As measured, CaMgSi (Pnma) has a volume of 22.68 Å³/atom (100 K, diffraction). Within r2SCAN, at 300 K with vibrations, tetragonal CaMgSi (P4/nmm, #129) is found to have a volume at 300 K with vibrations by r2SCAN of 23.67 Å³ per atom.
Within r2SCAN, at 300 K with vibrations, RuSi4P4 (P1) is found to have a volume at 300 K with vibrations by r2SCAN of 16.94 Å³ per atom.
Within r2SCAN, at 300 K with vibrations, orthorhombic K$_{2}$Al$_{2}$O(OH)$_{6}$ (Aea2, #41) is found to have a volume at 300 K with vibrations by r2SCAN of 11.49 Å³ per atom.